First-principles data

1. fcc calcium (Fm-3m): OFR2 stiffness matrix element C33 24.4 GPa, stiffness matrix element C44 17.5 GPa, stiffness matrix element C66 17.5 GPa; vs expt.: C44 14 GPa (single crystal)
2. LiCuVO4 (Imma): PBE0 volume 10.2 Å³ per atom; vs expt.: volume 10.29 Å³/atom (diffraction)
3. skutterudite PrRu4P12: SCAN isotropic modulus of rigidity 113 GPa, isotropic modulus of elasticity E 280 GPa, Poisson's ratio of a randomly oriented polycrystal 0.238, stiffness matrix element C11 324 GPa, stiffness matrix element C12 105 GPa, stiffness matrix element C13 105 GPa
4. LiInS2 (Pna21): PBEsol volume 22.5 Å³ per atom; vs expt.: volume 22.43 Å³/atom (diffraction)
5. α′-NaV2O5: r2SCAN+D3, with PBEsol+U's ε∞ low-frequency dielectric constant 13.4; vs expt.: static permittivity 15.8 (single crystal, along b, 300 K, oscillator fit to infrared reflectivity)
6. α-tin(II) selenide: r2SCAN atomisation energy per atom 3.35 eV atom⁻¹; vs expt.: cohesive energy 3.21 eV per atom (heats of formation)
7. rock-salt rubidium chloride (Fm-3m): HSE06+D3 highest phonon frequency as q → 0 including the nonanalytic term 181 cm-1, ω_LO(q → 0) 181 cm-1; vs expt.: zone-centre LO phonon 173 cm⁻¹ (NaCl structure, 80 K, inelastic neutron scattering)
8. sulvanite-type copper niobium sulfide: revPBE+D3 volume 19.1 Å³ per atom; vs expt.: volume 20.80 Å³/atom (294 K, diffraction)
9. Bi2 Cl8 Hg3 S2 (C2/m), r2SCAN+rVV10 optimized structure: r2SCANh theoretical lowest direct bandgap 4.11 eV; vs expt.: band gap 3.26 eV (optical measurement)
10. Ga1 Y1 (Cmcm): PBE0 cell length a 4.368 Å, lattice parameter b 10.764 Å, c lattice constant 4.087 Å; vs expt.: a = 4.302, b = 10.86, c = 4.073 Å (on the paper's own axes)
11. Mn3 Sn1 (P63/mmc): HSE06+D3 (remark: D3 may have made this false; near a switch in D3) stiffness matrix element C33 132 GPa, stiffness matrix element C44 45.1 GPa, stiffness matrix element C66 45.9 GPa; vs expt.: C33 165.3 GPa (hexagonal kagome, antiferromagnetic, single crystal, 300 K, resonant ultrasound spectroscopy), C44 52 GPa (hexagonal kagome, antiferromagnetic, single crystal, 300 K, resonant ultrasound spectroscopy), C66 50.8 GPa (hexagonal kagome, antiferromagnetic, single crystal, 300 K, resonant ultrasound spectroscopy)
12. O8 Te3 Zr1 (Ia-3): r2SCAN+rVV10 volume 14.8 Å³ per atom; vs expt.: volume 15.06 Å³/atom (293 K, diffraction)
13. stibnite-type bismuth trisulfide: PBEsol enthalpy of formation -0.40 eV atom⁻¹; vs expt.: formation enthalpy -34.2 kcal/mol, or -0.297 eV/atom (bismuthinite)
14. CA2 (C2/c): PBE volume 12.8 Å³ per atom; vs expt.: volume 12.43 Å³/atom (diffraction)
15. cobalt(II) orthosilicate (Pnma): RPBE volume 11.1 Å³ per atom; vs expt.: volume 10.51 Å³/atom (2 K, diffraction)
16. Ba1 Ga2 O8 Si2 (C2/c): r2SCANh high-frequency dielectric constant 2.62
17. CABB double perovskite: BEEF-vdW isotropic modulus of rigidity 7.13 GPa, isotropic modulus of elasticity E 19.0 GPa, Poisson's ratio of a randomly oriented polycrystal 0.330, stiffness matrix element C11 28.2 GPa, stiffness matrix element C12 13.7 GPa, stiffness matrix element C13 13.7 GPa; vs expt.: Young's modulus 22.6 GPa, C11 44.52 GPa (single crystal, inelastic X-ray scattering), C12 19.4 GPa (single crystal, 293 K, Brillouin light scattering)
18. A15 Ti3Au: PBEsol spin magnetic moment μ_S on the titanium atom 0.00 μB
19. CaGa2O4 (Pna21): HSE06+D3 cell length a 10.274 Å, lattice parameter b 7.645 Å, c lattice constant 9.073 Å; vs expt.: a = 10.189, b = 7.725, c = 9.032 Å (diffraction, on the paper's own axes)
20. spinel CuRh2S4: r2SCAN speed of sound (shear) 2.56 km/s, Debye characteristic temperature 334 K
21. chalcopyrite copper aluminum sulfide (I-42d): MS2 cell length a 5.288 Å, c lattice constant 10.478 Å; vs expt.: a = 5.323, c = 10.44 Å (chalcopyrite, 298 K)
22. CdSb-type zinc monoantimonide: optB88-vdW isotropic modulus of rigidity 28.2 GPa, isotropic modulus of elasticity E 70.9 GPa, Poisson's ratio of a randomly oriented polycrystal 0.256, stiffness matrix element C11 78.8 GPa, stiffness matrix element C12 30.3 GPa, stiffness matrix element C13 31.1 GPa; vs expt.: shear modulus 32.16 GPa (single crystal, 300 K, Hill average of ultrasonic elastic constants), Young's modulus 80.6 GPa (single crystal, 300 K, Hill average of ultrasonic elastic constants), Poisson's ratio 0.253 (single crystal, 300 K, Hill average of ultrasonic elastic constants)
23. D024 TiPd3 (P63/mmc): PET-MAD (a learned potential that was trained on r2SCAN), at its own relaxed structure and not DFT's volume 14.8 Å³ per atom; vs expt.: TiPd3 (Pm-3m): volume 13.94 Å³/atom (diffraction)
24. anatase titania (I41/amd): RPBE (remark: without LO-TO splitting) top zone-centre optical mode 581 cm-1; vs expt.: highest zone-centre phonon 639 cm⁻¹ (anatase, powder, Raman)
25. RbInS2 (C2/c): AM05 cell length a 11.186 Å, lattice parameter b 11.186 Å, c lattice constant 15.720 Å, lattice angle β 100.27 deg; vs expt.: a = 11.065, b = 11.064, c = 15.58 Å (single crystal, 153 K, single-crystal X-ray diffraction, on the paper's own axes)
26. K2WO4 (C2/m): B3LYP theoretical lowest direct bandgap 6.52 eV
27. Si2ON2 (Cmc21): vdW-DF2 volume 12.3 Å³ per atom; vs expt.: volume 11.81 Å³/atom (diffraction)
28. sodium indate (R-3m): HSE06 theoretical E_g 3.60 eV; vs expt.: band gap 3.9 eV (powder)
29. tetragonal gadolinium dicarbide: HSE06+D3 (remark: in its own antiferromagnetic order) net magnetization 0.00 μB/atom
30. As2 Br3 Cd4 (Pa-3): vdW-DF-cx theoretical E_g 1.05 eV
31. orthorhombic beryllium silicon nitride, structure relaxed at the r²SCAN level: RPA bulk elastic modulus 237 GPa
32. mullite-type Bi2Fe4O9: HSE06 cell length a 8.056 Å, lattice parameter b 8.455 Å, c lattice constant 6.024 Å; vs expt.: a = 7.975, b = 8.441, c = 6.004 Å (orthorhombic Pbam, 200 K, neutron powder diffraction, on the paper's own axes)